{"compound": "HfTi₂VO₈", "space_group": "P2/m", "system": "neutral vacant O site (next to 2 Ti and 1 V), 24-atom supercell", "method": "PBEsol", "remark": "doubtful", "largest atomic spin magnetic moment [μB]": 1.676}
{"compound": "rock-salt lanthanum monoarsenide", "system": "(110) slab, 6.6 Å thick layer", "method": "r2SCAN", "surface energy per unit area [J m⁻²]": 1.3}
{"compound": "face-centered cubic gold", "method": "PBEsol", "volume [Å^3/atom]": 17, "experimental value": "volume 16.88 Å³/atom (293 K, diffraction)"}
{"compound": "Ni2AuAg", "space_group": "C2/m", "method": "PET-OMat-S (machine-learned potential)", "Voigt–Reuss–Hill shear modulus [GPa]": 48.63, "E_VRH [GPa]": 131.2, "Poisson's ratio from the Hill-averaged bulk and shear moduli": 0.349, "longitudinal acoustic velocity (polycrystalline average) [km/s]": 4.147, "polycrystalline shear wave velocity [km/s]": 1.998, "Debye temperature (elastic) [K]": 274.9}
{"compound": "In₂SSe₂", "system": "Pb substitutional on In (next to 1 S and 3 Se) in a sheet, 12.5% Pb-doped", "method": "PBEsol", "remark": "doubtful: the moment doesn't fit the electron count, so bands are partly filled on this k-mesh", "cell spin magnetic moment [μB]": 0.556, "largest atomic spin magnetic moment [μB]": 0.067}
{"compound": "AuInSn", "space_group": "R3̄m", "system": "(112̄0) slab, 7.0 Å thick layer", "method": "PBE", "remark": "doubtful: it includes the strain energy of another functional's geometry", "surface energy per unit area [J m⁻²]": 0.5}
{"compound": "SnGe", "space_group": "P-3m1", "method": "r2SCAN", "lattice constant a [Å]": 4.306, "c [Å]": 7.223}
{"compound": "ordered Cs₀.₅K₀.₅Br", "system": "(112̄0) slab, ~7 Å thick, outermost Cs replaced by Rb", "method": "PBEsol", "electron affinity [eV]": 1.7}
{"compound": "K₂PtH₄", "space_group": "I4/mmm", "system": "(100) slab, 11.4 Å thick layer", "method": "LDA", "electron affinity [eV]": 2.5}
{"compound": "Ag₃Zn", "space_group": "Pm3̄m", "system": "(111) slab, 9.2 Å thick layer", "method": "PET-OMAD-S (machine-learned potential)", "surface energy per unit area [J m⁻²]": 1.0}
{"compound": "Hf4AlN3", "space_group": "P63/mmc", "system": "neutral Al vacancy, 48-atom cell, from the pure elements", "method": "MACE-MPA-0 (machine-learned potential)", "defect formation enthalpy ΔHf [eV]": 2.3}
{"compound": "KAgBr2", "space_group": "P-3m1", "method": "PW91", "effective mass of electrons [m₀]": 0.30}
{"compound": "Ti₄Ge₂Ni₃Si₃", "space_group": "C2", "method": "r2SCAN", "electronic DOS in a window of about ±0.4 eV centered on the Fermi energy [states/eV per atom]": 0.716}
{"compound": "SiO2", "space_group": "I41/amd", "system": "N substituting for O, 25% N", "method": "HSE06", "computed largest Eg near the Fermi energy [eV]": 3.747, "computed ε(lowest unoccupied) − ε(highest occupied) [eV]": 2.483, "cell spin magnetic moment [μB]": 1, "largest atomic spin magnetic moment [μB]": 0.619, "experimental value": "undoped SiO2 (phase not stated): band gap 9.0 eV (indirect)"}
{"compound": "CaZn₂P₂", "space_group": "P3̄m1", "system": "(112̄0) slab, 4.0 Å thick layer", "method": "WC", "electron affinity [eV]": 2.9}
{"compound": "Li₃Ag", "space_group": "P6₃/mmc", "system": "(0001) slab, 9.3 Å thick layer", "method": "PBEsol", "remark": "doubtful", "electronic DOS in a window of about ±0.2 eV centered on the Fermi energy [states/eV per atom]": 0.243}
{"compound": "GeSi₅", "space_group": "I4̄m2", "system": "As substitutional on Si (site 1 of 3), site fraction 1/25", "method": "SevenNet-0 (machine-learned potential)", "ΔE_sub [eV]": -0.1}
{"compound": "FeCoB2", "space_group": "Amm2", "method": "SevenNet-l3i5 (machine-learned potential)", "bulk modulus B [GPa]": 278}
{"compound": "YBi₂O₄Br", "space_group": "P4/mmm", "system": "S substitutional on Br, site fraction 1/4", "method": "PBE", "remark": "doubtful: the moment doesn't fit the electron count, so bands are partly filled on this k-mesh", "cell spin magnetic moment [μB]": 0.843, "largest atomic spin magnetic moment [μB]": 0.254}
{"compound": "BiSbSe₂Te", "space_group": "P2/m", "system": "two-dimensional structure, 2 layers thick", "method": "r²SCAN+rVV10", "electron affinity [eV]": 4.7}
{"compound": "ordered Sn₀.₂₅Ge₀.₇₅Te", "space_group": "Cm", "system": "(010) slab, 4.2 Å thick layer", "method": "GLLB-SC", "computed minimum direct band gap [eV]": 1.017}
{"compound": "rhombohedral chromium trichloride", "system": "two-dimensional structure, 2 layers thick", "method": "LDA", "ionization potential [eV]": 6.3}
{"compound": "Bi₃SbTe₆", "space_group": "Cm", "system": "two-dimensional structure, number of layers: 1", "method": "PET-MAD-S 1.6+D3(BJ) (machine-learned potential)", "enthalpy of formation [eV/atom]": -0.2}
{"compound": "Hf₄NbC₃N₂", "space_group": "Imm2", "method": "PBEsol", "remark": "without LO-TO splitting", "top zone-centre optical mode [1/cm]": 642}